First-principles data

With PBEsol, we obtain for PdAg2Hg (P4/mmm, tetragonal) a calculated band-gap energy of 0.00 eV.

With HSE06, we obtain for cubic barium fluoride (Fm-3m, cubic) a calculated band-gap energy of 8.83 eV. Measurements on it find a band gap of 10.5 eV.

With PBEsol, we obtain for Sc2HfSe4 (I4/mmm) a calculated band-gap energy of 0.00 eV.

Calculations on CaMgCu3Zn (P-6m2, hexagonal) with r²SCAN yield a calculated band-gap energy of 0.00 eV.

With r2SCAN+rVV10, we obtain for BaPdSnBi (Cmcm, orthorhombic) a calculated band-gap energy of 0.00 eV.

Calculations on CoRh(BO3)2 (R-3, rhombohedral) with DD-r2SCANH with spin-orbit coupling yield a calculated band-gap energy of 2.98 eV.

With HSE06, we obtain for SrPb(CO3)2 (R3m, rhombohedral) a calculated band-gap energy of 4.76 eV.

With HSE06, we obtain for magnesium germanium nitride (I-42d, tetragonal) a calculated band-gap energy of 3.96 eV. In the lab, MgGeN2 (Pna21) shows a band gap of 4.28 eV (film, optical transmittance).